We ran DFT (r2SCAN) on tetragonal NiAg<sub>8</sub> in No. 139 (remark: doubtful: the k-mesh, or the interpolation on it, may be too coarse) and found that its lattice constant a is 8.612 Å and its lattice constant c is 4.000 Å.
We ran DFT (r2SCAN) on orthorhombic ordered Ge<sub>0.5</sub>Si<sub>2.5</sub>C in No. 25 (uniaxially strained by +2.4% along [100]) and found that its lattice constant a is 3.459 Å, its lattice constant b is 3.555 Å, its lattice constant c is 9.812 Å, its density is 3.263 g/cm³, its mean distance to the nearest neighbour is 2.106 Å and its shortest distance from Si to its first shell of neighbours is 1.974 Å.
We ran DFT (PBEsol) on PbN3Cl in #11 and found that its lattice constant a is 5.380 Å, its lattice constant b is 4.180 Å, its lattice constant c is 7.549 Å, its density is 5.669 g/cm³, its mean distance to the nearest neighbour is 1.839 Å and its β of the conventional cell is 100.8 °.
We ran DFT (r2SCAN) on tetragonal AlN in No. 136 (-1% biaxial strain parallel to (110)) and found that its lattice constant a is 5.271 Å, its lattice constant c is 3.067 Å, its density is 3.195 g/cm³, its mean distance to the nearest neighbour is 1.851 Å, its shortest distance from N to its first shell of neighbours is 1.847 Å and its longest distance from N to its first shell of neighbours is 1.903 Å. In experiments on unstrained AlN (wurtzite, P63mc), the density is 3.3 g/cm³ (298 K).
We ran r2SCAN+D3(BJ) on Hf2SSe2Te in P3m1 (+0.75% uniaxial strain along [11-20]) and found that its lattice constant a is 3.772 Å, its lattice constant c is 12.57 Å, its density is 7.200 g/cm³, its mean distance to the nearest neighbour is 2.659 Å, its shortest distance from Se to its first shell of neighbours is 2.645 Å and its longest distance from Se to its first shell of neighbours is 2.691 Å.
When cubic WGe in No. 198 (uniaxially strained by -4.5% along [111]) is calculated with DFT (PBEsol), the lattice constant a is 4.924 Å, the density is 14.30 g/cm³, the mean distance to the nearest neighbour is 2.481 Å, the shortest distance from Ge to its first shell of neighbours is 2.423 Å, the longest distance from Ge to its first shell of neighbours is 3.132 Å and the mean transverse strain is 1.369 %.
We ran DFT (r2SCAN) on monoclinic CaTa<sub>2</sub>O<sub>6</sub> in No. 12 and found that its lattice constant a is 9.977 Å, its lattice constant b is 3.817 Å, its lattice constant c is 7.241 Å, its density is 6.680 g/cm³, its mean distance to the nearest neighbour is 1.923 Å and its β of the conventional cell is 116.1 °.
When monoclinic K<sub>2</sub>PdO<sub>3</sub> in No. 12 is calculated with hybrid DFT (HSE06), the lattice constant a is 5.672 Å, the lattice constant b is 9.827 Å, the lattice constant c is 6.316 Å, the density is 4.617 g/cm³, the mean distance to the nearest neighbour is 2.216 Å and the β of the conventional cell is 108.1 °. As measured, K2PdO3 (orthorhombic) has a density of 3.6 g/cm³ (single crystal, X-ray density, X-ray diffraction).
When tetragonal SrCdBiF in No. 129 (uniaxially strained by -1% along [110]) is calculated with hybrid DFT (HSE06), the lattice constant a is 4.519 Å, the lattice constant c is 9.721 Å, the density is 7.163 g/cm³, the mean distance to the nearest neighbour is 2.776 Å, the shortest distance from Cd to its first shell of neighbours is 2.985 Å and the longest distance from Cd to its first shell of neighbours is 3.218 Å.
When tetragonal HfTaAg in No. 129 is calculated with DFT (r2SCAN), the lattice constant a is 3.415 Å, the lattice constant c is 9.684 Å, the density is 13.74 g/cm³ and the mean distance to the nearest neighbour is 2.863 Å.
When In2Ga3P4Sb in R3m (-1.6% biaxial strain in the (0001) plane) is calculated with DFT (r2SCAN), the lattice constant a is 4.017 Å, the lattice constant c is 50.54 Å, the density is 4.828 g/cm³, the mean distance to the nearest neighbour is 2.423 Å, the shortest distance from In to its first shell of neighbours is 2.504 Å and the longest distance from In to its first shell of neighbours is 2.559 Å.
We ran DFT (r2SCAN) on FeNi2Te4 in C2/m (at 2.5 GPa) and found that its lattice constant a is 12.34 Å, its lattice constant b is 3.871 Å, its lattice constant c is 6.584 Å, its density is 8.354 g/cm³, its mean distance to the nearest neighbour is 2.551 Å and its shortest distance from Te to its first shell of neighbours is 2.540 Å.
When HfNi2Si2 in I4/mmm is calculated with DFT (r2SCAN), the lattice constant a is 3.724 Å, the lattice constant c is 9.624 Å, the density is 8.762 g/cm³ and the mean distance to the nearest neighbour is 2.371 Å.
When Bi2O2Te in I4/mmm (+1.6% biaxial strain in the (001) plane) is calculated with DFT (r2SCAN), the lattice constant a is 4.052 Å, the lattice constant c is 12.62 Å, the density is 9.255 g/cm³, the mean distance to the nearest neighbour is 2.577 Å, the shortest distance from O to its first shell of neighbours is 2.354 Å and the longest distance from O to its first shell of neighbours is 2.354 Å. In experiments on unstrained Bi2O2Te (tetragonal layered, I4/mmm), a = 3.98, c = 12.7 Å.
When orthorhombic Ag<sub>2</sub>AlF<sub>5</sub> in No. 71 is calculated with DFT (r2SCAN), the lattice constant a is 3.689 Å, the lattice constant b is 5.638 Å, the lattice constant c is 9.928 Å, the density is 5.431 g/cm³ and the mean distance to the nearest neighbour is 1.957 Å.
We ran DFT (r2SCAN) on BeS in P42/mnm (+1.5% biaxial strain in the (001) plane) and found that its lattice constant a is 6.001 Å, its lattice constant c is 3.437 Å, its density is 2.204 g/cm³, its mean distance to the nearest neighbour is 2.095 Å, its shortest distance from S to its first shell of neighbours is 2.095 Å and its longest distance from S to its first shell of neighbours is 2.156 Å. As measured, unstrained BeS (ZnS type, F-43m) has a density of 2.36 g/cm³.
We ran DFT (r2SCAN) on orthorhombic PbCd<sub>3</sub>Se<sub>3</sub>Te in No. 25 (+3% biaxial strain parallel to (010)) and found that its lattice constant a is 4.613 Å, its lattice constant b is 8.837 Å, its lattice constant c is 6.634 Å, its density is 5.582 g/cm³, its mean distance to the nearest neighbour is 2.730 Å and its shortest distance from Se to its first shell of neighbours is 2.670 Å.
We ran DFT (r2SCAN) on Al3AsSb2 in P3m1 (at 1 GPa) and found that its lattice constant a is 4.232 Å, its lattice constant c is 10.38 Å, its density is 4.119 g/cm³, its mean distance to the nearest neighbour is 2.554 Å, its shortest distance from Sb to its first shell of neighbours is 2.621 Å and its longest distance from Sb to its first shell of neighbours is 2.657 Å.
We ran DFT (r2SCAN) on post-perovskite MgGeO3 in Cmcm (+0.75% uniaxial strain along [010]) and found that its lattice constant a is 2.808 Å, its lattice constant b is 9.412 Å, its lattice constant c is 6.919 Å, its density is 5.264 g/cm³, its mean distance to the nearest neighbour is 1.931 Å and its shortest distance from O to its first shell of neighbours is 1.899 Å. In the lab, unstrained MgGeO3 (ilmenite, R-3) shows a density of 4.97 g/cm³.
When orthorhombic Ca<sub>2</sub>MgTe<sub>2</sub>S in No. 71 is calculated with DFT (r2SCAN), the lattice constant a is 4.176 Å, the lattice constant b is 6.229 Å, the lattice constant c is 12.76 Å, the density is 3.919 g/cm³, the mean distance to the nearest neighbour is 2.864 Å and the mean distance from S to its 6 nearest neighbours is 2.919 Å.
We ran DFT (r2SCAN) on Rb2H2SSe in Pm and found that its lattice constant a is 4.646 Å, its lattice constant b is 5.263 Å, its lattice constant c is 7.028 Å, its density is 2.801 g/cm³, its mean distance to the nearest neighbour is 1.978 Å and its β of the conventional cell is 101.7 °.
We ran hybrid DFT (HSE06) on HgZn3S4 in Cm (at 0.5 GPa) and found that its lattice constant a is 14.50 Å, its lattice constant b is 3.898 Å, its lattice constant c is 6.780 Å, its density is 5.135 g/cm³, its mean distance to the nearest neighbour is 2.369 Å and its shortest distance from Hg to its first shell of neighbours is 2.505 Å.
When Ga2SiTe in I-42d is calculated with DFT (r2SCAN), the lattice constant a is 5.908 Å, the lattice constant c is 11.83 Å, the density is 4.749 g/cm³, the mean distance to the nearest neighbour is 2.485 Å, the shortest distance from Ga to its first shell of neighbours is 2.400 Å and the longest distance from Ga to its first shell of neighbours is 2.400 Å.
When ZrMoN in P4/nmm (-0.5% uniaxial strain along [110]) is calculated with DFT (r2SCAN), the lattice constant a is 3.210 Å, the lattice constant c is 7.814 Å, the density is 8.296 g/cm³, the mean distance to the nearest neighbour is 2.222 Å, the shortest distance from Mo to its first shell of neighbours is 2.198 Å and the longest distance from Mo to its first shell of neighbours is 2.198 Å.